Calculations on FePd [R-3m] with PET-OMat-S (machine-learned potential) yield a volume per atom of 13.9 A^3/atom.
With LDA, we obtain for MgSiN$_{2}$ [P$\bar{6}$m2] (on the lattice of MgGeN2) (remark: doubtful) an electronic density of states near the Fermi level (within about 0.2 eV) of 0.048 states/eV per atom.
Calculations on iridium platinum silicide (IrPtSi$_{2}$) [P2$_{1}$/m] (-0.75% biaxial strain in the (001) plane) with PBE yield a maximum distance from Ir to its first-shell neighbors of 3.036 Å and a lattice strain perpendicular to the (001) planes of 0.642 %.
Calculations on ScGeSbS$_{4}$ [Cmme] with PBE yield a heat of formation of -0.71 eV atom⁻¹.
With Tersoff (force field), we obtain for SC16 GaAs [Pa-3] (at 6 GPa) a volume per atom of 19.2 A^3/atom. Experiment gives GaAs (F-43m) at ambient pressure a volume of 22.59 Å³/atom (diffraction).
With PBEsol, we obtain for a two-dimensional crystal of MoSeTe (remark: doubtful) a valence band maximum below the vacuum level of 4.86 eV.
With SevenNet-0 (machine-learned potential), we obtain for BaSrHfNbO6 [Pmmm] a VRH shear modulus G of 71.17 GPa, a VRH-averaged elastic modulus E of 185.4 GPa, a Poisson's ratio (Hill) of 0.303, an isotropic aggregate V$_{P}$ of 6.041 km/s, a transverse sound velocity v$_{t}$ of the polycrystalline aggregate of 3.213 km/s and an elastic Debye temperature θ$_{D}$ of 440.7 K.
Calculations on Sn2ZrS6 [P-3m1] (on the lattice of Sn2PtS6) with PBE+D3(BJ) (remark: without LO-TO splitting) yield a highest optical phonon frequency at Γ of 363 cm-1.
Calculations on a two-dimensional crystal of SnSb$_{2}$Te$_{4}$ with PET-OMat-S (machine-learned potential) yield an average in-plane Young's modulus Y$_{2D}$ of 56.94 N/m.
With HSE06@PBE, we obtain for rhombohedral KNbO3 [R3m] a calculated VBM–CBM gap of 4.26 eV.
Calculations on Mn$_{2}$SeTe [P2/m] (+3% uniaxial strain along [001]) with PBEsol (remark: doubtful: the gap is so narrow that the bands may be crossed or inverted) yield a calculated VBM–CBM gap of 0.10 eV. Measurements on Mn2SeTe (alloy, P63mc) find a band gap of 2.7 eV (film, UV-visible optical transmission).
With r2SCAN, we obtain for VTiCN [P4/mmm] an electronic density of states near the Fermi level (within about 0.2 eV) of 0.498 states/eV per atom and an avg. Fermi velocity v$_{F}$ of 5.178 10⁵ m/s.
Calculations on calcium chromium oxide (CaCrO$_{4}$) [I4$_{1}$/amd] (-0.75% biaxial strain in the (001) plane) with revPBE yield an electron band mass of 1.47 m_e.
With MS2, we obtain for TiWCN [R3m] an electronic density of states near the Fermi level (within about 0.2 eV) of 0.321 states/eV per atom and an avg. Fermi velocity v$_{F}$ of 6.536 10⁵ m/s.
With HSE06@PBE, we obtain for NaAsSeTe [P3m1] a calculated minimum direct energy gap of 0.923 eV.
With PBE, we obtain for HgInGaTe4 [I-4] (+2.25% biaxial strain in the (001) plane) a hole eff. mass (directional harmonic avg.) of 0.172 m_e, an energy relative to the unstrained structure of 2.821 meV atom⁻¹ and a mean in-plane normal stress in the tension-positive convention of 0.548 GPa.
With LDA, we obtain for tin oxide (SnO$_{2}$) [P4$_{2}$/nmc] an electron band mass of 0.14 m_e. Experimentally, SnO2 (P42/mnm) has an electron mass of 0.3 m_e (density-of-states).
With B3LYP, we obtain for Ga$_{2}$AlP$_{2}$Sb [P3m1] a calculated minimum direct energy gap of 0.700 eV.
Calculations on ZrTi3Si4 [Pm] (-1.2% biaxial strain in the (100) plane) with PBE yield a maximum distance from Si to its first-shell neighbors of 2.862 Å and a lattice strain perpendicular to the (100) planes of 0.638 %.
Calculations on MoRe$_{3}$ intermetallic [Pmm2] with SCAN yield an electronic density of states near the Fermi level (within about 0.2 eV) of 0.975 states/eV per atom and an avg. Fermi velocity v$_{F}$ of 4.289 10⁵ m/s.
Calculations on lanthanum niobium oxide (LaNbO$_{4}$) [C2/c] (on the lattice of YNbO4) with HSE06@PBE yield a calculated VBM–CBM gap of 5.65 eV. As measured, unstrained LaNbO4 (monoclinic fergusonite, C2/c) has a band gap of 4.35 eV (powder, UV-vis diffuse reflectance).
Calculations on Rh$_{2}$CoZn$_{5}$ intermetallic [P$\bar{1}$] with PBE yield a heat of formation of -0.15 eV atom⁻¹.
With PBEsol, we obtain for niobium molybdenum oxide (NbMoO$_{5}$) [Amm2] (remark: doubtful) a magnetic moment per atom of 0.09 μ_B/atom.
Calculations on Sc$_{2}$Ge$_{2}$S$_{5}$ [P$\bar{3}$m1] with r2SCAN (remark: doubtful: it includes the strain energy of another functional's geometry) yield a heat of formation of -1.26 eV atom⁻¹.